Calculated properties

α-quartz SiO2, +3% uniaxial strain along [1-100], other dimensions held
functional: non-SCC DFTB (tight binding)
remark: without LO-TO splitting
top optical phonon: 1185 cm⁻¹
measured: unstrained SiO2 (P3221): highest zone-centre phonon 1157 cm⁻¹ (1.5 K, infrared reflectivity fit)

tetragonal CuInV2O6 (P4/mmm)
functional: PBE
remark: doubtful
net moment: 0.09 μB per atom

Zr3S2Se4, sheet
functional: r2SCAN
remark: doubtful
electron affinity: 5.13 eV

o-ZrRuP, +1% uniaxial strain along [001]
functional: PET-MAD-S 1.6 (machine-learned potential)
volume: 15.4 Å³ per atom

orthorhombic VWO5 (Pmn21)
functional: CHGNet 0.3.0 (machine-learned potential)
shear modulus (Hill average): 33.26 GPa
Young's modulus (Hill average): 91.03 GPa
Poisson's ratio (Hill average): 0.368
longitudinal speed of sound in a polycrystal: 5.361 km/s
transverse speed of sound in a polycrystal: 2.447 km/s
elastic Debye temperature: 345.4 K

trigonal GaInAsBi (P3m1), +2% biaxial strain in the (11-20) plane
functional: LDA
lattice constant a: 4.371 Å
lattice constant c: 7.265 Å
density: 6.583 g/cm³
mean distance to the nearest neighbour: 2.576 Å
shortest distance from In to its first shell of neighbours: 2.645 Å
longest distance from In to its first shell of neighbours: 2.914 Å

trigonal TaMo3N4 (P-3m1)
functional: r2SCAN
density of states within about 0.2 eV of the Fermi level: 0.353 states/eV per atom

rhombohedral Nb2Mo2O11 (R-3m)
functional: LDA
remark: doubtful: it includes the strain energy of another functional's geometry
energy of formation: -2.60 eV per atom